r²SCAN run on Ca2TeF2 in P-3m1 finished: bulk elastic modulus = 52 GPa
r2SCAN+rVV10 run on Ti3Te4 in R-3m, #166 finished: density ρ = 6.011 g/cm^3, average distance from each atom to its closest neighbor = 2.717 Å, lattice parameter along the a axis = 3.711 Å, c-axis lattice parameter = 45.43 Å, ⟨d_NN⟩ (Ti site, 6-fold coordination) = 2.818 Å
vdW-DF3-opt1 run on C10H6N4O4 in Fmmm, at 1.5 GPa finished: volume per atom = 8.7 A^3/atom; vs measured: C10H6N4O4 (Fmmm) at ambient pressure: volume = 9.86 Å³/atom (293 K, diffraction)
HSE03 run on NiPd2Fe in P4/mmm, -1% biaxial strain in the (001) plane finished: calculated bandgap energy = 0.00 eV
PET-MAD-S 1.6+D3(BJ) (machine-learned potential) run on C26H12F6P2S4 in P-1, #2 (remark: without LO-TO splitting) finished: highest-frequency Γ mode without LO–TO splitting = 3208 cm⁻¹
QSGW run on Pd2TeSeO6 in Cm, #8, +2% uniaxial strain along [010] finished: calculated bandgap energy = 3.42 eV
mTASK run on GaAlS2Se in Cmc21, #36, +1.6% biaxial strain in the (010) plane, other dimensions held (remark: doubtful) finished: conduction-band effective mass = 0.47 m_0
PET-MAD-S 1.6 (machine-learned potential) run on Hg6S2Se3Te in Pm, #6 finished: volume per atom = 29.4 A^3/atom